Compound, Symmetry, Case, Functional, Remark, Result, lab value
C5H9Cl4Hg2NO2, No. 1, -, r²SCAN+D3(BJ), -, formation enthalpy -0.53 eV per atom, -
Hg2STe, R3m, -, AM05, -, calculated E_gap 0.00 eV, -
PdPt4, No. 12, +1% axial strain along [010] at fixed cross-section, DFT-r2SCAN, -, D(E) averaged from about 0.2 eV below to about 0.2 eV above E_F 1.816 states/eV per atom; energy relative to the unstrained structure 1.632 meV atom⁻¹; axial stress under uniaxial loading (tensile positive) 3.132 GPa, -
Hg6S4SeTe, No. 156, -1% [11-20] uniaxial strain, DFT-PBEsol, -, cell volume per atom 27.5 A^3/atom, -
Ca2IrLa, No. 63, -, DFT-r2SCAN, -, D(E) averaged from about 0.2 eV below to about 0.2 eV above E_F 0.564 states/eV per atom, -
WO3, Pm-3m, at 5 GPa, DFT (LDA), -, cell volume per atom 13.3 A^3/atom, WO3 (P21/c) at ambient pressure: volume = 13.24 Å³/atom (diffraction)
dhcp Al, P63/mmc, +0.75% biaxial strain in the (0001) plane, PET-MAD-S 1.6 (machine-learned potential), -, lowest ω_opt(Γ) (< 0 if imaginary) 90.78 1/cm, -
AlAs4Ga2In, No. 82, -, DFT-r2SCAN, -, cell volume per atom 24.1 A^3/atom, -
MoP2Re, No. 194, -, DFT-r2SCAN, -, calculated E_gap 0.00 eV, -
BaNbP2, No. 166, -, PET-OMat-S (machine-learned potential), -, second-order elastic constant C44 67.63 GPa; isotropic Poisson ratio (VRH) 0.262; polycrystalline P-wave velocity 5.090 km s⁻¹; polycrystalline transverse sound velocity 2.892 km s⁻¹; θ_D^el 337.5 K, -
SnPtO4, Cmmm, +1.5% biaxial strain in the (100) plane, SevenNet-l3i5 (machine-learned potential), -, cell volume per atom 12.3 A^3/atom, -
rock-salt CGe, No. 225, -, optB88-vdW, -, D(E) averaged from about 0.2 eV below to about 0.2 eV above E_F 0.433 states/eV per atom; average Fermi velocity 6.924 10⁵ m/s, -
ilmenite-type O3SiZn, No. 148, -, SG4, -, reciprocal of the direction-averaged inverse hole effective mass 2.153 m₀, -
Ga2MnO8Sb, No. 65, under an applied pressure of 15 GPa, DFT-r2SCAN, -, cell volume per atom 9.6 A^3/atom, -
Cr2TaNbC4, Imma, Imma order with 46% unlike pairs, DFT-HSE06, doubtful: it includes the strain energy of another functional's geometry, formation enthalpy -0.24 eV per atom, -
Ta3Nb, Cmcm, -, DFT-PBEsol, -, cell volume per atom 17.7 A^3/atom, -
Cu2Lu2PbSrTe6, No. 38, -, r²SCAN+rVV10, -, electron effective mass m* 0.50 m₀, -
IO6PtRb, No. 149, -, DFT-r2SCAN, -, cell volume per atom 16.6 A^3/atom, -
Al12NbTa3, No. 229, -, rev-vdW-DF2, -, spectral reflectance at 589 nm 50.95 %; refractive index at 589 nm 1.867; extinction coefficient at 589 nm 2.647; refractive index at 193 nm 1.339; extinction coefficient at 193 nm 2.985, -
HfNi6Zn, P-6m2, -, rev-vdW-DF2, -, calculated E_gap 0.00 eV, -
CdSe2Te4Zn5, No. 156, -, evGW0@r²SCAN, -, calculated E_gap 1.51 eV, -
GaGeMn6, No. 123, -, HSEsol, -, D(E) averaged from about 0.2 eV below to about 0.2 eV above E_F 0.358 states/eV per atom; near-E_F spin polarization 20.47 %; maximum atom-resolved spin moment 4.436 μ_B, -
Ir7Pt, No. 42, +3% axial strain along [001] at fixed cross-section, DFT-r2SCAN, -, mean nearest-neighbour distance 2.726 angstrom; shortest center-to-vertex distance in the Pt coordination polyhedron 2.735 angstrom; maximum first-shell bond length around platinum 2.807 angstrom, -
AsY5, No. 166, -, optPBE-vdW, -, D(E) averaged from about 0.2 eV below to about 0.2 eV above E_F 1.330 states/eV per atom, -